Simulation summary

With r2SCAN+rVV10, we obtain for alpha-sodium disulfide a volume of 22 Å³ per atom. In experiments on Na2S2 (R-3m), the volume is 26.23 Å³/atom (diffraction).
With r2SCAN+U, we obtain for orthorhombic MnFeCrO4 in Imma a largest atomic moment of 3.98 μB, a magnetisation of 0.46 T and a lead of parallel spins over the best other order of -107 meV per magnetic atom. When MnFeCrO4 (spinel, Fd-3m) is measured, the saturation moment per atom is 0.03 μB.
Calculations on TlGeF3 in R3m with r2SCAN+rVV10 yield a density of 6.03 g/cm³, an energy above competing phases of 125 meV/atom and a cohesive energy of 3.93 eV/atom.
Calculations on La4W6O23F in P-1 with DFT-HSE06 yield a calculated band gap with spin-orbit coupling of 2.92 eV, a density of 6.55 g/cm³ and an energy above competing phases of 22 meV/atom.
With DFT-r2SCAN, we obtain for tetragonal Hf3Pd6In in P4/mmm a volume of 17 Å³ per atom.
With DD-RSH-CAM, as a correction to r2SCAN, we obtain for a (0001) slab of rhombohedral Tl2SnB6O12 in R-3 an electron affinity by DD-RSH-CAM of 0.00 eV.
With DFT-PBEsol, we obtain for cubic beryllium aluminate in Fd-3m a formation energy of -3.0 eV per atom. In experiments on BeAl2O4 (Pnma), the formation enthalpy is -2301 kJ/mol (298 K, Kubaschewski's thermochemical tables).
With DD-r2SCANH with spin-orbit coupling, we obtain for orthorhombic AgAlSeS in Pna2_1 an excess of the least direct gap over the band gap by DD-r2SCANH of 0.00 eV.